First-principles data

formula	symmetry	functional	remark	calculated energy gap [eV]	observed
Hf₆Fe₅Ga	Immm, #71	r²SCAN	-	0.00	-
TlB₃O₆	C2, #5	HSE	-	3.26	-
RbUBr₅	C2/c, #15	HSE	-	3.20	-
Al₂SnO₄F₂	Pnma, #62	HSE	-	4.95	-
Y2CuIn	P4/mmm	r²SCAN	-	0.00	-
YScS2Br2	Pmm2	HSE	-	3.23	-
LaAgO₃	R-3c, #167	HSE	-	0.91	-
Ba₂CoPdO₆	C2/m, #12	r2SCAN+U	-	0.00	-
Rb₃CeSm₃S₈	R-3m, #166	HSE	4f levels left out	2.53	-
In₂MoO₆	P4₂/mnm, #136	HSE	-	2.32	-
La2InN3	C2/c	HSE	-	2.61	-
Cs₂YGaI₆	Fm-3m, #225	HSE	-	3.22	-
SnIrO₄	Cmmm, #65	HSE	-	1.00	-
KTl3V2Cl9	C2/m	HSE	-	0.34	-
K₂HgSnSe₄	I-42m, #121	r2SCAN+rVV10	-	1.93	K2HgSnSe4 (tetragonal): band gap = 2.01 eV
monoclinic wolframite scandium niobate	-	GW (G₀W₀@r2SCAN)	-	5.48	band gap = 4.8 eV (monoclinic wolframite-type, powder, UV-vis diffuse reflectance)
RbPaTiO₅	C2/c, #15	HSE	-	5.14	-
Li₄CeNp₃S₈	R-3m, #166	HSE	-	1.49	-
Rb3Ag2Cl5	Immm	HSE	-	3.64	-
C₁₃H₁₆N₂O₆	P-1, #2	HSE	-	4.46	-
PdPtS2	Pmna	HSE	-	1.26	-
Tl₃Ag(SeO₄)₂	P-3m1, #164	HSE	-	4.11	-
Gd₂(BO₃)F₃	P2₁/c, #14	r²SCAN	-	4.56	-
Ta₈Ru	I4/mmm, #139	r²SCAN	-	0.00	-